Computed values

Task: estimate the r2SCAN+U+rVV10 result for VSrBaS4 (P2_1/m) (remark: without LO-TO splitting).
Answer: highest phonon wavenumber at q = 0 (without LO–TO splitting) 482 cm⁻¹

Q: What does r2SCAN give for RuCu2AgF8 (P-1) (remark: without LO-TO splitting)?
A: The highest phonon wavenumber at q = 0 (without LO–TO splitting) is 518 cm⁻¹.

Experimentally, CdTiO3 (R-3) has a highest zone-centre phonon of 694 cm⁻¹ (powder, Raman spectroscopy).
Task: estimate the r2SCAN result for cadmium titanate (Pmc2_1) (remark: without LO-TO splitting).
Answer: highest phonon wavenumber at q = 0 (without LO–TO splitting) 784 cm⁻¹

Q: What does r2SCAN give for Al2Sr2SiO7 (P2_1) (remark: without LO-TO splitting)?
A: The highest phonon wavenumber at q = 0 (without LO–TO splitting) is 1004 cm⁻¹.

Task: estimate the r2SCAN+rVV10 result for Ga2Mn2Se5 (P-3m1) (remark: without LO-TO splitting).
Answer: highest phonon wavenumber at q = 0 (without LO–TO splitting) 316 cm⁻¹

Q: What does r2SCAN+rVV10 give for HgZnTe2 (Pmn21) (remark: without LO-TO splitting)?
A: The highest phonon wavenumber at q = 0 (without LO–TO splitting) is 182 cm⁻¹.

Q: What does r2SCAN+U give for erythrosiderite (K2FeCl5·H2O) (remark: without LO-TO splitting)?
A: The highest phonon wavenumber at q = 0 (without LO–TO splitting) is 3496 cm⁻¹.

Q: What does r2SCAN give for GeIrSe (P2_1) (remark: without LO-TO splitting)?
A: The highest phonon wavenumber at q = 0 (without LO–TO splitting) is 309 cm⁻¹.

Q: What does r2SCAN give for Zn2SiF8 (C2/m) (remark: without LO-TO splitting)?
A: The highest phonon wavenumber at q = 0 (without LO–TO splitting) is 718 cm⁻¹.

Q: What does r2SCAN give for Ti2Si (I4/mcm) (remark: without LO-TO splitting)?
A: The highest phonon wavenumber at q = 0 (without LO–TO splitting) is 453 cm⁻¹.

Q: What does PBEsol+U give for Ir2CaO6 (P-31m) (remark: without LO-TO splitting)?
A: The highest phonon wavenumber at q = 0 (without LO–TO splitting) is 661 cm⁻¹.

Q: What does r2SCAN give for Ga5PtLa3O14 (P321) (remark: has imaginary modes; without LO-TO splitting)?
A: The highest phonon wavenumber at q = 0 (without LO–TO splitting) is 763 cm⁻¹.

Task: estimate the r2SCAN result for copper germanium sulfide (Imm2) (remark: without LO-TO splitting).
Answer: highest phonon wavenumber at q = 0 (without LO–TO splitting) 397 cm⁻¹

Task: estimate the r2SCAN result for Ti2SrO5 (C2) (remark: without LO-TO splitting).
Answer: highest phonon wavenumber at q = 0 (without LO–TO splitting) 869 cm⁻¹

Q: What does r2SCAN+rVV10 give for Mg2HgCdSe4 (I-42m) (remark: without LO-TO splitting)?
A: The highest phonon wavenumber at q = 0 (without LO–TO splitting) is 283 cm⁻¹.

Task: estimate the r2SCAN result for cesium trivanadate (P2_1/m) (remark: without LO-TO splitting).
Answer: highest phonon wavenumber at q = 0 (without LO–TO splitting) 1046 cm⁻¹

Q: What does r2SCAN+rVV10 give for C10H6CaN4O4 (I4_1/amd) (remark: without LO-TO splitting)?
A: The highest phonon wavenumber at q = 0 (without LO–TO splitting) is 3194 cm⁻¹.

Task: estimate the r2SCAN result for MgZnO2 (Pmc21) (remark: without LO-TO splitting).
Answer: highest phonon wavenumber at q = 0 (without LO–TO splitting) 558 cm⁻¹

In the lab, Na2MoO4 (Fd-3m) shows a highest zone-centre phonon of 888 cm⁻¹ (cubic spinel, powder, 300 K, Raman spectroscopy).
Task: estimate the r2SCAN result for alpha-sodium molybdate (remark: without LO-TO splitting).
Answer: highest phonon wavenumber at q = 0 (without LO–TO splitting) 910 cm⁻¹

Task: estimate the r2SCAN+U result for molybdenum trifluoride (R-3c) (remark: without LO-TO splitting).
Answer: highest phonon wavenumber at q = 0 (without LO–TO splitting) 614 cm⁻¹

Q: What does r2SCAN+rVV10 give for CdAg2SiTe2Se2 (Fmm2) (remark: without LO-TO splitting)?
A: The highest phonon wavenumber at q = 0 (without LO–TO splitting) is 380 cm⁻¹.

As measured, BiFeO3 (rhombohedral R3c) has a highest zone-centre phonon of 525 cm⁻¹ (bulk sample, E mode, Raman spectroscopy).
Q: What does r2SCAN+U give for bismuth ferrite (Pm) (remark: without LO-TO splitting)?
A: The highest phonon wavenumber at q = 0 (without LO–TO splitting) is 626 cm⁻¹.

Q: What does r2SCAN+U give for GaNi2SbO6 (R3) (remark: without LO-TO splitting)?
A: The highest phonon wavenumber at q = 0 (without LO–TO splitting) is 705 cm⁻¹.

Task: estimate the r2SCAN result for PdAgF3 (P2_1/m) (remark: without LO-TO splitting).
Answer: highest phonon wavenumber at q = 0 (without LO–TO splitting) 513 cm⁻¹